[DFT (LDA)] InCrBr3 in P2_1/c, biaxially strained by -1.5% in the (001) plane, cell otherwise fixed: net magnetization = 0.80 Bohr magnetons per atom
[revPBE] alpha-hafnium: volume per atom = 23.0 A^3/atom [measured: volume 22.35 Å³/atom (diffraction)]
[DFT (r2SCAN)] WN (tungsten mononitride) in P6_3mc: volume per atom = 11.7 A^3/atom [measured: WN (P-6m2): volume 10.23 Å³/atom (diffraction)]
[DFT (PBE)] Pt8GeSi7 in Pm, -2.4% biaxial strain in the (001) plane: maximum distance from Si to its first-shell neighbors = 2.942 Å, lattice strain Δd/d0 of the (001) planes = 2.800 %
[DFT (r2SCAN)] FeCoNi in Pmm2: net magnetization = 1.75 Bohr magnetons per atom [measured: Fe0.3333Co0.3333Ni0.3333 (alloy, Fm-3m): saturation moment per atom 1.7 μB (5 K, SQUID magnetometry)]
[DFT (PBE)] Mg2SSe in P-4m2: density = 2.662 g/cm^3, mean nearest-neighbour distance = 2.517 Å, a-axis length = 4.136 Å, unit-cell parameter c = 11.64 Å, average distance from the Mg site to its 4 nearest neighbors = 2.530 Å
[B3PW91] 4H diamond (carbon): calculated bandgap energy = 6.67 eV [measured: C (phase not stated): band gap 5.5 eV (indirect)]
[DFT (r2SCAN)] rock-salt lead selenide: isotropic Poisson ratio (VRH) = 0.261, polycrystalline longitudinal sound velocity = 3.407 km s⁻¹, transverse acoustic velocity vT in polycrystalline form = 1.937 km s⁻¹, Debye characteristic temperature from elastic data = 208.1 K [measured: Poisson's ratio 0.29 (rock salt, ultrasonic sound velocity), longitudinal speed of sound 3200 m/s (300 K, ultrasonic pulse-echo), transverse speed of sound 1750 m/s, or 1.75 km/s (300 K, ultrasonic pulse-echo), Debye temperature 138 K (cubic, single crystal)]
[PBE+D3(BJ)] Pb3Si3N8 in R3 (remark: doubtful: it includes the strain energy of another functional's geometry): ΔHf = 0.19 eV/atom
[DFT (PBE)] cubic lead titanate in Pm-3m, P = 3 GPa: frequency of the lowest Γ-point optical mode (negative values denote imaginary frequencies) = -161.9 cm⁻¹, mean electronic dielectric constant ε∞ = 8.507, static refractive index n(0) averaged over directions = 2.917, refractive index difference ne − no = 0.000 [measured: PbTiO3 (P4mm) at ambient pressure: electronic permittivity 6.25; PbTiO3 (tetragonal, P4mm) at ambient pressure: refractive index 2.75 (at 589 nm)]
[DFT (PBE)] InAl2Sb3 in P3m1, [1-100] axis strained uniaxially by +1.5%: strain energy = 1.497 meV atom⁻¹, uniaxial tensile stress (negative in compression) = 0.997 GPa
[DFT (PBEsol)] Cu8O2SeS in F-43m, (001) biaxial strain, ε = -1%: volume per atom = 16.3 A^3/atom